Simulation summary

(112̄0)-oriented CuAgCo₂ surface (R3̄m), 6.5 Å film / PBEsol+DMFT / calculated band-gap energy: 0.00 eV
Al₄In₂As₃Sb₃ (P3m1), As-site Ge (site 1 of 3), 1 in 9 / r²SCAN / a-axis length: 4.282 angstrom / lattice constant c: 21.09 angstrom / avg. dopant–NN distance (4 neighbors): 2.547 angstrom / change in average atomic volume: 0.017 %
AlPt₄Mg₂Si₃ (P4̄m2), neutral Pt on the Mg site, 40-atom cell, from the pure elements / PBEsol / formation energy: 0.62 eV
(100)-oriented InCaN surface (P4/nmm), 10.9 Å film / HSE06 (remark: doubtful: it includes the strain energy of another functional's geometry) / surface energy per unit area: 0.89 J m⁻²
YScSb2 (Pmmn) / PBEsol / formation energy: -1.08 eV per atom
SnLa₆Sb (P4/mmm), neutral Sn vacancy defect, 32-atom cell, from the pure elements / HSE06 (remark: doubtful: it includes the strain energy of another functional's geometry) / formation energy: 3.64 eV
MoWS₃Te (Pm) / r²SCAN+D3(BJ) / a-axis length: 5.609 angstrom / lattice constant b: 3.257 angstrom / lattice constant c: 13.13 angstrom
(100)-oriented AlZn₂AgSe₄ surface (I4̄2m), 8.6 Å film / vdW-DF-cx / electron affinity: 4.38 eV
InPd₄Sc₂Y (R3̄m) / PBEsol+SOC / mean density of states in a window of roughly ±0.4 eV centred on EF: 0.592 states/eV per atom
AlIn₂Sc₅N₈ (C222), N-site O (next to 1 Al, 1 In and 4 Sc), 1 in 16 / HSE06 / calculated width of the largest electronic gap close to EF: 1.867 eV / calculated gap between the highest occupied and lowest unoccupied levels: 0.000 eV
(112̄0)-oriented PtSrSb surface (P6̄m2), 6.8 Å film / LDA (remark: doubtful: it includes the strain energy of another functional's geometry) / surface energy per unit area: 1.10 J m⁻²
(110)-oriented ZnAg₂Sc surface (Cmcm), 10.2 Å film / WC / mean density of states in a window of roughly ±0.2 eV centred on EF: 0.492 states/eV per atom
Mo₃W₅ (Pmm2), neutral Mo vacancy defect (next to 6 Mo and 2 W), 32-atom cell, W-rich / r²SCAN / formation energy: 3.51 eV
AgBa₂LiP₂ (P6̄m2) / SevenNet-0+D3(BJ) (machine-learned potential) / formation energy: -0.87 eV per atom
TaBa₂N₃ (C2/c), N-site C (site 1 of 4), 1 in 12 / LDA / net magnetic moment of the simulation cell (spin only): 1.002 μB / maximum spin magnetic moment on a single atom: 0.214 μB
V3Pd2 (I4/mmm), neutral V vacancy (13-fold site), 25-atom cell, V-rich / HSE06 (remark: doubtful: it includes the strain energy of another functional's geometry) / formation energy: 2.51 eV
(100)-oriented Mo₂V₇ surface (C2/m), 9.0 Å film / HSE06 / mean density of states in a window of roughly ±0.2 eV centred on EF: 0.712 states/eV per atom
Rh5Cu (C2/m), (110) surface, 10.2 Å film / PBEsol / mean density of states in a window of roughly ±0.2 eV centred on EF: 1.711 states/eV per atom
hexagonal Rb₂GeF₆ (P6₃mc), neutral F vacancy defect (5-fold site), 36-atom cell, from the pure elements / r²SCAN+D3(BJ)-ATM (remark: doubtful: it includes the strain energy of another functional's geometry) / formation energy: 5.43 eV
MoTaHf₂Si₂ (Pmc2₁), neutral Ta vacancy defect, 24-atom cell / HSE06 / mean density of states in a window of roughly ±0.4 eV centred on EF: 0.291 states/eV per atom
(112̄0)-oriented ZnNiCaSr surface (R3m), 4.2 Å film / HSE06 (remark: doubtful: it includes the strain energy of another functional's geometry) / surface energy per unit area: 0.56 J m⁻²
(001)-oriented Ag₄Zr surface (Immm), 21.8 Å film / r²SCAN+SOC / WF: 3.43 eV
CuNi₂Ru (P6̄m2), neutral Ru vacancy defect, 36-atom cell, from the pure elements / r²SCAN+rVV10 (remark: doubtful) / formation energy: 1.32 eV
LiLa4Ti3O12 (P-1), neutral La-on-Ti antisite (site 1 of 3), 40-atom cell / r²SCAN / mean density of states in a window of roughly ±0.4 eV centred on EF: 0.114 states/eV per atom / spin polarisation near the Fermi level: 58.24 % / net magnetic moment of the simulation cell (spin only): 1 μB / maximum spin magnetic moment on a single atom: 0.227 μB
Ni₃SnS₂Se₂ (C2), neutral S vacancy defect, 32-atom cell / HSE06 / mean density of states in a window of roughly ±0.4 eV centred on EF: 0.548 states/eV per atom
NbTe₃, Nb-site Ta in a sheet, 1 in 8 / PBEsol / energy of substitution: 0.33 eV
BSe (R3m), nanosheet, 4 layers / r²SCAN+D3(BJ) / cleavage energy: 0.31 J m⁻²
Zn₃CdS₂Se₂ (Cm) / PET-OMat-S (machine-learned potential) / G_Hill: 25.57 GPa / Hill Young's modulus EH: 66.78 GPa / ν_VRH: 0.306 / polycrystalline longitudinal elastic wave velocity vl: 4.400 km/s / polycrystalline shear wave velocity: 2.326 km/s / Debye temperature ΘD from the average sound velocity: 271.0 K
CdS (R3m) / HSE06 / calculated width of the largest electronic gap close to EF: 2.170 eV / calculated gap between the highest occupied and lowest unoccupied levels: 2.170 eV; vs experiment: CdS (P63mc): band gap = 2.42 eV
(100)-oriented rutile CrO₂ surface, 8.8 Å film / vdW-DF-cx / magnetization M: 0.67 μB per atom
Ga₃InAs₄ (Pm3̄m) / PBEsol / formation energy: -0.01 eV per atom
Cu₅Pt₄Co (P1̄) / HSE06 / magnetization M: 0.29 μB per atom